Simulation summary

Crystal & Symmetry & Case & observed & Functional & Remark & Result \\
\hline
Ba3SnP3 & P21/c, #14 & Se atom occupying a P lattice site, on the 4e position, fractional coordinates 0.26, 0.7, 0.87 & - & HSE06 & - & (+1/-1) thermodynamic transition level above the valence band edge 1.00 eV; (+1/-1) thermodynamic transition level below the conduction band edge 0.38 eV \\
InSiTe3 & C2/m, #12 & - & - & HSE06 & - & calculated bandgap in the monolayer limit 1.47 eV \\
cubic Fe3O4 & - & - & saturation magnetisation 0.6 T (magnetite, saturation) & r2SCAN & - & net magnetization 0.64 T; spin polarization ratio at the Fermi level -100 % \\
(101)-oriented Ta2Ge surface & I4/mcm, #140 & terminated by Ta over Ge & - & r2SCAN & - & mean in-plane tensile surface stress 1.5 N/m \\
(110)-oriented Cs2TaCl6 surface & Fm-3m, #225 & terminated by 2 Cl over Cs2TaCl2, from the bulk band edges & - & r²SCAN+rVV10 & - & ionization energy 4.4 eV \\
Mn3Si & Pmmn & (001) surface, ending in Mn over Si & - & r2SCAN & - & electron work function 4.5 eV \\
Cs2I4O11 & P21/c, #14 & K atom occupying a Cs lattice site, on the 4e position, fractional coordinates 0.37, 0.25, 0.43 & - & r²SCAN with HSE06 band edges & - & ZPL for capture of a valence-band hole (initial charge state -2) 2.71 eV; reorganisation energy λ for hole capture by a centre of charge -2 1.14 eV; average phonon energy for hole capture in charge state -2 39 meV; classical barrier ΔE_b for non-radiative hole capture in the -2 charge state 0.54 eV; photoluminescence peak energy for radiative recombination of a valence-band hole with the defect in charge state -2 1.57 eV; emission linewidth at 300 K for hole capture by the -2 charge state 0.62 eV \\
ordered ZnTe0.25Se0.75 & R3m, #160 & - & - & r²SCAN+rVV10 & - & hull distance 23 meV/atom; cohesion energy 2.90 eV/atom; mass per unit volume 5.46 g cm⁻³; formation energy with SOC -0.728 eV/atom \\
(001)-oriented Tl2Te3 surface & C2/c, #15 & terminated by half a layer of Te over Te and Tl, from the bulk band edges & - & HSE06 & - & ionization energy 4.8 eV \\
Cd3TeS2 & Fdd2 & Te on Cd's site, site 16b at 0.02 0.08 0.51 & - & r²SCAN+rVV10 with HSE06 band edges & - & (+2/+1) thermodynamic transition level above the valence band edge 0.37 eV; (+2/+1) thermodynamic transition level below the conduction band edge 1.30 eV; (+1/0) thermodynamic transition level above the valence band edge 0.88 eV; (+1/0) thermodynamic transition level below the conduction band edge 0.79 eV; (0/-1) thermodynamic transition level above the valence band edge 1.39 eV; (0/-1) thermodynamic transition level below the conduction band edge 0.28 eV \\
wolframite-type InNbO4 & - & O interstitial, Δμ at the growth limit of lowest defect ΔH_f & - & r²SCAN with HSE06 band edges & further charges may be stable & ΔH_f (E_F = E_VBM + E_g/2) 2.88 eV \\
Bi2SeS2 & Immm & Bi migration by the interstitial mechanism, charge: 3, path: the easiest & - & r²SCAN+rVV10 on a learned potential's paths & - & migration energy barrier 0.37 eV \\
(110)-oriented cubic TiS2 surface & - & terminated by half a layer of TiS2 over TiS2 & - & r2SCAN & - & mean in-plane tensile surface stress -0.1 N/m \\
GaS & P-6m2 & O on S's site, site 2i at 2/3 1/3 0.15, in the growth that favours it most & - & r²SCAN+rVV10 with HSE06 band edges & - & ΔH_f (E_F = E_VBM + E_g/2) 0.70 eV \\
AlAs & - & Si migration by the interstitial mechanism, zinc-blende, charge +2 & - & RPA+ on HSE06's orbitals & At the highest saddle the closed shell isn't the lowest electronic state & migration energy barrier for 3D percolation 1.40 eV \\
MgAu2F8 & P21/c & interstitial F & - & r²SCAN with HSE06 band edges & - & ZPL for capture of a valence-band hole (initial charge state -1) 2.48 eV; reorganisation energy λ for hole capture by a centre of charge -1 0.78 eV; photoluminescence peak energy for radiative recombination of a valence-band hole with the defect in charge state -1 1.69 eV; emission linewidth at 300 K for hole capture by the -1 charge state 0.50 eV \\
(0001)-oriented CaZrTeO6 surface & P-31c, #163 & terminated by half a layer of Ca over 3 O & - & r2SCAN & - & calculated surface band gap 3.64 eV \\
(110)-oriented Mn3InC surface & Pm-3m, #221 & terminated by half a layer of Mn over MnInC & - & r2SCAN & - & surface energy σ 1.7 J/m² \\
MgTa2O6 & Pbcn & N on O's site, site 8d at 0.24 0.37 0.42 & - & r²SCAN with HSE06 band edges & - & (+3/+2) thermodynamic transition level above the valence band edge 1.01 eV; (+3/+2) thermodynamic transition level below the conduction band edge 4.75 eV; (0/-1) thermodynamic transition level above the valence band edge 2.28 eV; (0/-1) thermodynamic transition level below the conduction band edge 3.48 eV \\
Sr3P14 & P21/c & O on P's site, site 4e at 0.25 0.0 0.68 & - & r²SCAN with HSE06 band edges & - & (+1/0) thermodynamic transition level above the valence band edge 1.53 eV; (+1/0) thermodynamic transition level below the conduction band edge 1.01 eV; (0/-1) thermodynamic transition level above the valence band edge 1.56 eV; (0/-1) thermodynamic transition level below the conduction band edge 0.98 eV; (-1/-2) thermodynamic transition level above the valence band edge 1.97 eV; (-1/-2) thermodynamic transition level below the conduction band edge 0.57 eV \\
m-HfO2 & - & Hf-site vacancy paired with a S atom occupying an O lattice site & - & HSE06 & the host may rearrange around S_O–v_Hf(+4); S_O–v_Hf(0) can rearrange into a lower defect; S_O–v_Hf can rearrange into a lower defect & (+4/0) thermodynamic transition level above the valence band edge 2.13 eV; (+4/0) thermodynamic transition level below the conduction band edge 3.55 eV \\
Pt & Fm-3m, #225 & - & volume 15.08 Å³/atom (diffraction) & r2SCAN & - & volume per atom 15 Å^3/atom \\
LaTiAsO2 & Cmcm & (001) surface, ending in half a plane of LaAs over O & - & r2SCAN & - & surface energy σ 1.4 J/m² \\
(103)-oriented Hf2Hg surface & I4/mmm, #139 & terminated by Hf2Hg over Hf2Hg & - & r2SCAN & - & Hf surface-atom displacement along the outward normal, referenced to the slab center -0.08 Å; Hg surface-atom displacement along the outward normal, referenced to the slab center 0.14 Å \\